| compound | space group | system | functional | remark | result | experiment |
|---|---|---|---|---|---|---|
| monoclinic Cu5In3O4 | Cm, #8 | at 6 GPa | DFT-PBE | doubtful | density of states within about 0.4 eV of the Fermi level 0.180 states/eV per atom | - |
| trigonal LuO3Y | P3m1, #156 | P3m1 ordered phase, 50% dissimilar pairs | DFT-PBE | - | lattice constant a 3.638 Å; lattice constant c 17.59 Å; density 7.706 g/cm³; mean distance to the nearest neighbour 2.258 Å | - |
| SnSi2C3 | P3m1 | - | DFT-PBE | - | lowest optical phonon at the zone centre (negative if imaginary) 118.8 cm⁻¹ | - |
| orthorhombic P2Se5 | Fdd2, #43 | - | DFT-PBEsol | - | calculated band gap 0.47 eV | - |
| cubic CoGa | Pm-3m, #221 | at the lattice parameters of RuGa | DFT-PBEsol | - | magnetic moment 0.12 μB/atom | - |
| hexagonal Ir3LaSi2 | P6/mmm, #191 | - | DFT (LDA) | - | density of states within about 0.2 eV of the Fermi level 0.319 states/eV per atom | - |
| monoclinic Li2P3 | C2/m, #12 | at 3 GPa | PBE+D3(BJ) | - | longest distance from Li to its first shell of neighbours 2.475 Å; change in volume -5.869 % | - |
| MoTe2 | - | nanosheet, +1% equibiaxial in-plane strain | DFT-PBE | - | hole mass (harmonic mean over directions) 0.634 m_e; energy relative to the unstrained cell 2.129 meV/atom; mean in-plane stress, positive in tension 0.976 N/m | - |
| cubic perovskite CdCsF3 | Pm-3m, #221 | +3% (111) biaxial strain | GW (G₀W₀@PBE) | - | calculated band gap 5.90 eV | - |
| hexagonal InSe2Ta | P-6m2, #187 | - | DFT-PBE | - | density of states within about 0.2 eV of the Fermi level 0.435 states/eV per atom; mean Fermi velocity 4.628 10⁵ m/s; Drude plasma energy (mean over directions) 3.501 eV; Drude plasma energy (in the basal plane) 3.796 eV; Drude plasma energy (along c) 2.819 eV; resistivity times mean free path, ρλ (mean over directions) 22.64 10⁻¹⁶ Ω m² | - |
| cubic Ga4Mn | Im-3m, #229 | ε_biax = +3.6% in the (001) plane, all other strains zero | MACE-MPA-0 (machine-learned potential) | - | energy relative to the unstrained cell 23.17 meV/atom; mean in-plane stress, positive in tension 5.224 GPa | - |
| monoclinic Mo2Se3Te5W2 | Pm, #6 | under uniaxial strain of +0.5% in the [010] direction | PBE+D3(BJ) | - | longest distance from Se to its first shell of neighbours 2.670 Å; mean transverse strain -0.241 % | - |
| FeB | Pnma | +1% uniaxial strain along [001] | MACE-MPA-0 (machine-learned potential) | - | volume 7.8 Å³/atom | unstrained FeB (Pnma): volume 8.23 Å³/atom (300 K, diffraction) |
| monoclinic N3Nb2Ta | Cm, #8 | uniaxial [010] strain of +1.5%, laterally clamped | DFT-PBEsol | - | mean distance to the nearest neighbour 2.215 Å; shortest distance from Ta to its first shell of neighbours 2.206 Å; longest distance from Ta to its first shell of neighbours 2.228 Å | - |
| HfO2 | P42/nmc | - | PET-OMAD-S (machine-learned potential) | - | lowest optical phonon at the zone centre (negative if imaginary) 90.25 cm⁻¹ | - |
| rhombohedral BaO2Zr | R3m, #160 | - | SevenNet-0 (machine-learned potential) | - | bulk modulus 85 GPa | - |